* rock-salt MgTe: hybrid DFT (HSE06) volume 26 Å³/atom; vs observed: MgTe (P63mc): volume 33.00 Å³/atom (diffraction)
* Al4SnSb2Se in I-42m, no. 121: DFT (r2SCAN) energy of formation -0.3 eV/atom
* CH6N3O4Re in P-1, no. 2, at 2 GPa: r2SCAN+D3(BJ) median energy of the optical transitions 8.224 eV
* Cu6InSn in P-6m2, no. 187: SevenNet-l3i5 (machine-learned potential) energy of formation 0.0 eV/atom
* K4WO5 in I4, no. 79, (110)-plane biaxial strain: +2%, cell clamped out of plane: DFT-PBEsol energy relative to the unstrained cell 2.552 meV/atom, mean in-plane stress, positive in tension 1.350 GPa
* ScHfCoZn in P4mm, spins alternating (110) planes: DFT-PBEsol volume 16 Å³/atom
* Os5Ir in Amm2, no. 38: DFT-PBEsol volume 14 Å³/atom
* HgCl2 in Pnma, no. 62, (100) in-plane biaxial strain of +1.5%: evGW0@r2SCAN calculated band gap 5.9 eV; vs observed: unstrained HgCl2 (Pnma): band gap 4.4 eV
* Al3BNP3 in Cm, no. 8: DFT-PBEsol median energy of the optical transitions 4.544 eV, shear modulus (Hill average) 59.52 GPa, Young's modulus (Hill average) 150.4 GPa, Poisson's ratio (Hill average) 0.264, longitudinal speed of sound in a polycrystal 8.345 km/s, transverse speed of sound in a polycrystal 4.729 km/s
* Pt5Au in P4/mmm, no. 123: MS0 energy of formation 0.0 eV/atom
* Hg2CuTi-type Mn2CuSi: DFT-PBEsol (remark: doubtful) density 7.355 g/cm³, mean distance to the nearest neighbour 2.454 Å, lattice constant a 5.667 Å, mean distance from the Cu site to its 8 nearest neighbours 2.454 Å
* Sr2MnWO6 in P21/c, no. 14, (100) in-plane biaxial strain of +2.4%: hybrid DFT (HSE06) (remark: not the ground state) lattice constant a 5.639 Å, lattice constant b 5.828 Å, lattice constant c 10.04 Å, density 6.367 g/cm³, mean distance to the nearest neighbour 2.069 Å, shortest distance from W to its first shell of neighbours 1.920 Å; vs observed: Sr2MnWO6 (P21/c): a = 5.676 Å (powder, 295 K, X-ray diffraction, on the paper's own axes); unstrained Sr2MnWO6 (cubic, (NH4)3FeF6 type, Fm-3m): density 6.59 g/cm³ (calculated from lattice constant)
* Co4NiPd3 in R-3m, no. 166: DFT-PBEsol density of states within about 0.2 eV of the Fermi level 1.082 states/eV per atom, spin polarisation near the Fermi level -74.06 %, largest spin moment on one atom 1.908 μB
* LaYFe2CSi2 in Cm, +1.2% uniaxial strain along [010]: DFT (r2SCAN) volume 17 Å³/atom
* Rb2ZrBr5Cl in I4mm, no. 107: DFT-PBEsol calculated band gap 2.6 eV
* Zr2CrAg in P4/mmm, no. 123, at the lattice parameters of Zr2MoAg: DFT (LDA) density of states within about 0.2 eV of the Fermi level 1.048 states/eV per atom, mean Fermi velocity 2.947 10⁵ m/s